DFT results

| compound | space group | case | functional | remark | result | experiment |
|---|---|---|---|---|---|---|
| Ba | Im-3m | P = 4.5 GPa | GGA-PBEsol | - | density of states within about 0.2 eV of the Fermi energy 1.220 states/eV per atom; average v_F 4.412 10⁵ m/s | - |
| AgCd | Pm-3m | - | LDA | - | density of states within about 0.2 eV of the Fermi energy 0.251 states/eV per atom; average v_F 15.64 10⁵ m/s; Drude ħω_p (rms average over x, y and z) 9.494 eV; ρ × λ (directional average) 8.670 10⁻¹⁶ Ω m² | - |
| tetragonal LaC2 | - | P = 12 GPa | GGA-PBEsol | - | density of states within about 0.2 eV of the Fermi energy 0.298 states/eV per atom; average v_F 7.966 10⁵ m/s; Drude ħω_p (rms average over x, y and z) 6.223 eV; free-carrier plasma energy in the ab plane 5.804 eV; c-axis Drude plasma frequency 6.987 eV; ρ × λ (directional average) 11.34 10⁻¹⁶ Ω m² | - |
| tetragonal TiH2 | - | P = 3 GPa | AM05 | - | density of states within about 0.2 eV of the Fermi energy 0.354 states/eV per atom | - |
| RuB2 | Fddd | - | GGA-PBE | doubtful | density of states within about 0.2 eV of the Fermi energy 0.093 states/eV per atom | - |
| LuAu2 | I4/mmm | - | r²SCAN | - | density of states within about 0.2 eV of the Fermi energy 0.307 states/eV per atom; average v_F 7.547 10⁵ m/s; Drude ħω_p (rms average over x, y and z) 5.216 eV; free-carrier plasma energy in the ab plane 5.181 eV; c-axis Drude plasma frequency 5.285 eV; ρ × λ (directional average) 15.63 10⁻¹⁶ Ω m² | - |
| ZrCu2Al | Fm-3m | lattice fixed to that of ZrPd2Al | GGA-PBEsol | - | density of states within about 0.2 eV of the Fermi energy 0.345 states/eV per atom; average v_F 6.715 10⁵ m/s | - |
| Y2B | R-3m | lattice fixed to that of Y2C | PW91 | - | density of states within about 0.2 eV of the Fermi energy 1.758 states/eV per atom; average v_F 1.893 10⁵ m/s | - |
| Li2PtIn | F-43m | - | revTPSS | - | density of states within about 0.2 eV of the Fermi energy 0.344 states/eV per atom; average v_F 9.112 10⁵ m/s | - |
| HfWC | P3m1 | - | GGA-PBE | - | density of states within about 0.2 eV of the Fermi energy 0.327 states/eV per atom; average v_F 2.220 10⁵ m/s | - |
| Mo2AsSb | P-6m2 | - | GGA-PBEsol | - | density of states within about 0.2 eV of the Fermi energy 0.561 states/eV per atom; average v_F 4.723 10⁵ m/s; Hill shear modulus 95.67 GPa; E_VRH 243.4 GPa; C11 244.7 GPa; C12 103.2 GPa | - |
| rock-salt HfN | Fm-3m | - | GGA-PBEsol | - | density of states within about 0.2 eV of the Fermi energy 0.301 states/eV per atom; average v_F 11.04 10⁵ m/s; Drude ħω_p (rms average over x, y and z) 9.306 eV; ρ × λ (directional average) 6.515 10⁻¹⁶ Ω m² | HfN (Fm-3m): plasma energy = 8.09 eV (film, 295 K, Drude-Lorentz fit to published optical spectra) |
| cubic LaH2 | - | -1.5% biaxial strain parallel to (001) | WC | - | density of states within about 0.2 eV of the Fermi energy 0.316 states/eV per atom; average v_F 5.108 10⁵ m/s | - |
| Ta2Mo3 | R-3m | - | r²SCAN | - | density of states within about 0.2 eV of the Fermi energy 0.440 states/eV per atom; Hill shear modulus 103.2 GPa; E_VRH 271.8 GPa; C11 381.5 GPa; C12 173.2 GPa; C13 196.0 GPa | - |
| Rb | Im-3m | P = 4.5 GPa | AM05 | - | density of states within about 0.2 eV of the Fermi energy 0.931 states/eV per atom; average v_F 5.729 10⁵ m/s; Drude ħω_p (rms average over x, y and z) 4.138 eV; ρ × λ (directional average) 17.38 10⁻¹⁶ Ω m² | Rb (Im-3m) at ambient pressure: plasma energy = 3.65 eV (from optical plasma edge, core polarisation neglected) |
| Pt | Fm-3m | - | LDA | - | density of states within about 0.2 eV of the Fermi energy 1.798 states/eV per atom; average v_F 4.348 10⁵ m/s; Drude ħω_p (rms average over x, y and z) 8.890 eV; ρ × λ (directional average) 3.441 10⁻¹⁶ Ω m² | plasma energy = 5.1 eV |